Computed values

Compound	Symmetry	Case	Functional	Remark	Result	expt.
MgSc2C2	P-6m2	-	r²SCAN	-	lattice parameter a 3.642 Å; c-axis length 6.821 Å; density 2.930 g/cm^3; mean nearest-neighbour (NN) spacing 2.196 Å	-
CdCl₂	Fm3̄m, no. 225	-	PBE+D2	doubtful: it includes the strain energy of another functional's geometry	energy difference ΔE with respect to the R3̄m phase 238.0 meV per atom	-
PbZrO₃	Amm2, no. 38	+1.6% equibiaxial strain in (001)	CHGNet 0.3.0+D3(BJ) (machine-learned potential)	-	atomic volume 15 Å³ per atom	unstrained PbZrO3 (Amm2): volume = 14.36 Å³/atom (diffraction)
ordered In₀.₇₅Ga₀.₂₅P₀.₅As₀.₅	Cm, no. 8	uniaxial strain ∥ [010]: -1%	GGA-PBEsol	-	atomic volume 25 Å³ per atom	-
rutile TiO₂	P4₂/mnm, no. 136	-	r²SCAN	doubtful: it includes the strain energy of another functional's geometry	E_form -3.4 eV/atom	formation enthalpy = -944 kJ/mol, or -3.261 eV/atom (rutile, 298 K)
spinel MgIn₂O₄	-	pressure: 1.5 GPa	GGA-PBEsol	-	atomic volume 13 Å³ per atom	-
cubic LaAlO₃	Pm3̄m, no. 221	pressure: 2 GPa	GGA-PBEsol	-	enthalpy relative to the Imma phase 4.650 meV per atom	-
ZrSe₂	-	2D sheet	HSEsol	-	EA 5.0 eV	-
wurtzite GaN	P6₃mc, no. 186	+3% equibiaxial strain in (0001)	GGA-PBE	-	electron effective mass m* 0.13 mₑ	unstrained GaN (wurtzite, P63mc): electron mass = 0.2 m_e (at band edge)
BiSb3S2Te4	Cm	+1.6% uniaxial strain along [100]	PBE+D3(BJ)	-	energy relative to the unstrained structure 0.725 meV per atom; axial stress under uniaxial loading (tensile positive) 0.506 GPa	-
TiSi₂O₆	C222, no. 21	-	GGA-PBE	-	minimum optical phonon frequency ω_min at the Γ point (imaginary modes negative) -48.46 cm^-1; mean electronic dielectric constant ε∞ 2.759	-
TiNb₂MoN₄	P3̄m1, no. 164	-1% equibiaxial strain in (0001)	PET-OMat-S (machine-learned potential)	-	atomic volume 10 Å³ per atom	-
Zn₆SSe₃Te₂	P3m1, no. 156	-	Stillinger-Weber (force field)	-	atomic volume 24 Å³ per atom	-
SnSi₅Ge₆	C2, no. 5	uniaxial strain ∥ [010]: +1%	GGA-PBE	-	hole eff. mass (directional harmonic avg.) 0.097 mₑ; energy relative to the unstrained structure 0.704 meV per atom; axial stress under uniaxial loading (tensile positive) 0.976 GPa	-
ordered Ta₀.₅Nb₀.₅MoAl₆	Pmmm, no. 47	-1.5% equibiaxial strain in (001)	r²SCAN	-	distance from molybdenum to the furthest atom in its first coordination sphere 2.855 Å; ε⊥ (normal to the (001) plane) 0.668 %	-
Ge3SnTi2O9	P4/mmm	-	optB88-vdW	-	electron effective mass m* 0.31 mₑ	-